Computed values

DFT-LDA run on Ca2S3Sn (#71) finished: computed E_gap = 1.17 eV
r²SCAN run on In5N4 (#166) finished: computed E_gap = 0.00 eV
r2SCAN+D3(BJ) run on H2IRb (#59) finished: computed E_gap = 5.03 eV
HISS run on Y2BiO2 (I4/mmm), +3% uniaxial strain along [100] finished: computed E_gap = 0.00 eV; vs lab value: unstrained Y2BiO2 (I4/mmm): band gap 0 eV (a metal, no gap)
HSE run on MoIr2 (Cmcm) finished: computed E_gap = 0.00 eV
HSE run on Cu3MgTi2 (#123), using the MgTi2Pd3 cell parameters finished: computed E_gap = 0.00 eV
r²SCAN run on In5AlP4As2 (P3m1), +2.4% biaxial strain in the (0001) plane finished: computed E_gap = 0.82 eV
N12-SX run on KRbSeTe (#156) finished: computed E_gap = 1.29 eV
r2SCAN0 run on NaCl-type GaN finished: computed E_gap = 2.95 eV; vs lab value: GaN (wurtzite, P63mc): band gap 3.4 eV (optical)
PBEsol+DMFT run on PdNi2 (Fmmm) finished: computed E_gap = 0.00 eV
HSE run on Zr6In2N (Fm-3m), on the lattice of Ti6In2N finished: computed E_gap = 0.00 eV
HISS run on Hf4C3N (Pm-3m) finished: computed E_gap = 0.00 eV
r²SCAN run on Al3CdRu2 (#65) finished: computed E_gap = 0.00 eV
GGA-PBEsol run on Mg3Se4Zn (#215) finished: computed E_gap = 2.08 eV
DD-RSH-CAM+SOC run on As4CdHgSr4 (#8), (001) biaxial strain, ε = -0.5% finished: computed E_gap = 0.89 eV
HSE run on Hf6SSe5 (#189) finished: computed E_gap = 0.00 eV